DFT results

1. rhombohedral Re4S4Te3Se in R3m, no. 160, +0.5% biaxial strain parallel to (0001): HSE06 volume 21 Å³ per atom
2. DyTi2Co2 in I4/mmm, -1.5% uniaxial strain along [100]: r2SCAN volume 17 Å³ per atom
3. orthorhombic HfNb3CN2 in Imm2, no. 44: MACE-MPA-0 (machine-learned potential) volume 13 Å³ per atom
4. cubic Ti3Cu in Fm-3m, no. 225: r2SCAN-L (remark: doubtful: the cells may be in different spin or electronic states, so their differences needn't come from the stated change) volume 16 Å³ per atom [experiment: Ti3Cu (P4/mmm): volume = 15.53 Å³/atom (diffraction)]
5. tetragonal CoNiAl2 in P4/mmm, no. 123: LDA volume 11 Å³ per atom
6. rhombohedral Sc2In2YN5 in R3m, no. 160: LDA volume 12 Å³ per atom
7. monoclinic BaSrPtBr in P2_1/m, no. 11: PBEsol volume 31 Å³ per atom
8. rhombohedral AlBN2 in R3m, no. 160, +1% biaxial strain parallel to (0001): PBEsol volume 8 Å³ per atom
9. tetragonal MgHg2Zn2Se5 in I-4m2, no. 119: PBEsol volume 26 Å³ per atom
10. rhombohedral CaCdPH in R-3m, no. 166: B3PW91 volume 19 Å³ per atom
11. monoclinic CsK2Na2H5 in C2/m, no. 12: PBEsol volume 21 Å³ per atom
12. monoclinic Zn2HfTiN4 in P2/m, no. 10: PET-OMat-S (machine-learned potential) volume 11 Å³ per atom
13. trigonal Ti2W7 in P-3m1, no. 164: r2SCAN volume 16 Å³ per atom
14. rhombohedral Ga4AlPAs4 in R3m, no. 160, -2.25% biaxial strain parallel to (0001): PBEsol volume 21 Å³ per atom
15. MgGe4O9 in C2: BLYP+D3(BJ) volume 12 Å³ per atom
16. LaAuZn2In in F222: HSE06 volume 22 Å³ per atom
17. rhombohedral CaAl2S4 in R-3m, no. 166: rVV10 volume 23 Å³ per atom
18. hexagonal BaPd in P6_3/mmc, no. 194: r2SCAN volume 31 Å³ per atom
19. orthorhombic K2Al2Po3Te in Fmm2, no. 42: HSE06 volume 35 Å³ per atom
20. tetragonal Rb2NbSeBr5 in I4mm, no. 107: PBEsol volume 32 Å³ per atom
21. AlNi4Sb in F-43m: r2SCAN+rVV10 volume 13 Å³ per atom
22. hexagonal Fe3GaSb2 in P6/mmm, no. 191: HSE12 volume 19 Å³ per atom
23. orthorhombic Ca2CdO3 in Immm, no. 71: PBEsol volume 14 Å³ per atom
24. orthorhombic In3Ga2P3As2 in Imm2, no. 44: HISS volume 24 Å³ per atom